Calculated properties

HSE06 gives a (110)-oriented CoIn2Sc3 surface (P4/mmm) (6.7 Å film) (remark: doubtful: it includes the strain energy of another functional's geometry) a γ_surf of 1.35 J/m². PBEsol predicts that a (10-11)-oriented Au2PdZn2 surface (R-3m) (10.8 Å film) has a workfunction of 4.27 eV. mBEEF gives Al2GaHf3NiPd2 (Amm2) (remark: doubtful: it includes the strain energy of another functional's geometry) an enthalpy of formation of -0.80 eV atom⁻¹. AM05 gives Ag2CuSnS4 (I-4) a N(E) within ~0.4 eV of E_F of 0.566 states/eV per atom. HSE06 predicts that manganese on the ruthenium site (Mn_Ru) in LaRu4Y (F-43m) (1 in 16) (remark: doubtful: it includes the strain energy of another functional's geometry) has a ΔE_sub of -0.28 eV. r2SCAN predicts that iron on the nickel site (Fe_Ni) (next to 6 Co, 4 Cr and 2 Ni) in Co3Cr2Ni3 (Pmmm) (1 in 12) (remark: doubtful: the cells may be in different spin or electronic states, so their differences needn't come from the stated change) has a N(E) within ~0.4 eV of E_F of 1.176 states/eV per atom, a spin polarization around the Fermi energy of 25.68 % and a M_tot per cell of 33.22 Bohr magnetons. rev-vdW-DF2 gives F6RaSn (R-3) a computed largest spacing between adjacent energy levels near the Fermi level of 5.232 eV and a computed HOMO-LUMO gap of 5.232 eV. PBEsol gives Al4MgY (P-3m1) a N(E) within ~0.4 eV of E_F of 0.464 states/eV per atom. r2SCAN+D3(BJ) predicts that Mo3N4Ti (P3m1) has a N(E) within ~0.4 eV of E_F of 0.393 states/eV per atom. r2SCAN gives N substituting for O in AcOH (F-43m) (1 in 8) a M_tot per cell of 0.999 Bohr magnetons and a largest atomic spin magnetic moment of 0.536 Bohr magnetons. r2SCAN predicts that a (110)-oriented Ag4Ca5Zn surface (P4/mmm) (7.8 Å film) (remark: doubtful) has a N(E) within ~0.2 eV of E_F of 0.702 states/eV per atom. HSE06 gives the (110) surface of wolframite-type MgMoO4 (P2/c) (7.2 Å film) a computed minimum direct band gap of 4.546 eV. When MgMoO4 (C2/m) is measured, the optical gap is 4.97 eV (the energy at which the edge's Urbach tails converge, from 100 to 500 K, by optical absorption, on a single crystal). EV93 predicts that the (010) surface of K2Ni3S4 (Fddd) (5.0 Å film) has a valence band maximum below the vacuum level of 3.22 eV. HSE06 gives Ba3Bi2Cl3SbSr3 (Cm) an enthalpy of formation of -1.67 eV atom⁻¹. HSE06 gives boron on the aluminum site (B_Al) (site 1 of 3) in Al5GaN5P (R3) (1 in 10) a computed largest spacing between adjacent energy levels near the Fermi level of 3.364 eV and a computed HOMO-LUMO gap of 3.364 eV. PBEsol gives the (100) surface of Ca2Al3 (Fdd2) (10.1 Å film) a γ_surf of 1.00 J/m².